Simulation summary

compound; space group; system; functional; E_f [eV atom⁻¹]; measured
HfZrOsAu2; I4mm; -; r2SCAN; -0.58; -
alpha-CuGaO2; -; -; r2SCAN+rVV10; -1.55; -
Cd2HfSiO6; P2_1/c, #14; -; r2SCAN; -2.48; -
Cu3MoO4; P-1, #2; -; r2SCAN+U; -1.13; -
Ru2Si3; P-3m1, #164; -; r2SCAN; -0.38; -
Ca2Cd2As2Se; R-3m, #166; -; r2SCAN+rVV10; -1.19; -
Gd2CrMo2O12; Pba2, #32; -; r2SCAN; -2.61; -
MnCo; P4/nmm, #129; -; r2SCAN; -0.13; -
Mg2Sc7InTiTe14Se2; R3m, #160; -; r2SCAN+rVV10; -1.26; -
Fe3Pd2Au; C2/m, #12; -; r2SCAN; -0.05; -
Fe10Pt17Al3; P2/m, #10; -; r2SCAN; -0.45; -
CuBeGaSe3; Cm, #8; -; HSE06; -0.71; -
ZnGaPS; Pmn2_1, #31; -; r2SCAN; -0.73; -
Mn4AlBi4; I4/m, #87; -; r2SCAN; -0.01; -
CaIrO3; P2_1/c, #14; -; r2SCAN; -1.78; -
PtZrSbS4Br3; P-1, #2; -; r2SCAN+rVV10; -0.87; -
HgIn2Se3S; R-3m; no spin; r2SCAN+rVV10; -0.58; -
CeIn(BO3)2; R-3, #148; -; HSE06; -2.67; -
Ti2BN; Cmcm, #63; -; r2SCAN; -1.44; -
Ba4Al5SiAsO12; I-4, #82; -; r2SCAN; -3.10; -
ThB4O8; C2/c, #15; -; HSE06; -2.86; -
CaGeO3; R-3, #148; -; r2SCAN; -2.45; CaGeO3 (P-1): formation enthalpy -1280 kJ/mol (298 K, thermochemical tables)
CsSrCaLaMg8Al8N16; I-4, #82; -; r2SCAN; -1.25; -
Hf2Te; C2/m; -; r2SCAN+rVV10; -0.50; -